We ran LDA on orthorhombic GeS and found that its computed E_gap is 0.63 eV. As measured, it has a band gap of 1.69 eV (orthorhombic layered, 80 K, optical absorption). We ran optB88-vdW on RbCdSb [P4/nmm, no. 129] (ε_biax = +2.4% in the (001) plane) and found that its lowest zone-center optical phonon frequency (negative if imaginary) is 40.40 cm^-1. When ScBN2 [R3, no. 146] is calculated with PET-OMAD-S (machine-learned potential), the formation energy is -1.18 eV atom⁻¹. We ran PBEsol on YAl3O6 [R3, no. 146] and found that its me* is 0.43 m₀. We ran optB88-vdW on Ti3NiSi4 [Pm, no. 6] (under 7.5 GPa pressure) and found that its cell volume per atom is 13.6 Å³ per atom. We ran SevenNet-l3i5 (machine-learned potential) on crednerite CuMnO2 (under uniaxial strain of -1.5% in the [010] direction) and found that its strain energy Es is 1.325 meV per atom and its uniaxial stress σ (positive in tension) is -2.353 GPa. When SnHgS2 [P-4m2, no. 115] is calculated with PBEsol, the cell volume per atom is 29.1 Å³ per atom. We ran WC on Pb3Zr2O7 [I4/mmm] and found that its direction-averaged hole mass mh (harmonic mean) is 0.525 m₀. When CoCu [Pm-3m, no. 221] (under 10 GPa pressure) is calculated with PBE, the N(E) within ~0.2 eV of EF is 0.764 states/eV per atom, the average Fermi velocity is 3.530 10⁵ m/s, the spin polarisation near the Fermi level is -69.74 % and the largest on-site spin moment is 1.407 μB. When SbAlNAs [P3m1, no. 156] is calculated with PET-OMat-S (machine-learned potential), the lowest zone-center optical phonon frequency (negative if imaginary) is 79.55 cm^-1. When KLaHf2O6 [P4/mmm, no. 123] is calculated with HSE06@PBE, the computed E_gap is 5.24 eV. We ran PBE on MgHgW2O8 [P2, no. 3] (remark: doubtful) and found that its me* is 1.72 m₀.